DFT results

compound	space group	system	measured	functional	result
CaRuSn	No. 129	-	-	HSE06	formation energy -0.47 eV per atom
orthorhombic lanthanum gallate	No. 62	(001) in-plane biaxial strain of +1.5%	unstrained LaGaO3 (Pnma): volume 11.78 Å³/atom (diffraction)	PBEsol	volume 11.9 Å³ per atom
YCuTe2O8	No. 2	-	-	PBEsol	elastic Debye temperature 370.1 K
MgCd3SeTe3	P3m1	-	-	PET-OMAD-S+D3(BJ) (machine-learned potential)	formation energy -0.43 eV per atom
α-cristobalite silicon dioxide	No. 92	under biaxial strain of +2% in the (110) plane, other dimensions fixed	unstrained SiO2 (cristobalite, P41212): refractive index 1.49 (at 589 nm, single listed index); unstrained SiO2 (α-quartz, P3121): exciton binding energy 0.6 eV (single crystal, approximate, absorption edge minus first exciton peak)	HSE06+BSE	binding energy of the lowest direct exciton 1.359 eV; refractive index at 589 nm with excitons 1.533
In2Al2N3As	No. 25	-	-	PBEsol	formation energy -0.40 eV per atom
Y2PtCuAl4	No. 38	-	-	PBEsol	formation energy -0.75 eV per atom
Cu2AuIn	No. 123	-	-	PBEsol	lowest optical phonon at the zone centre (negative if imaginary) 59.24 cm⁻¹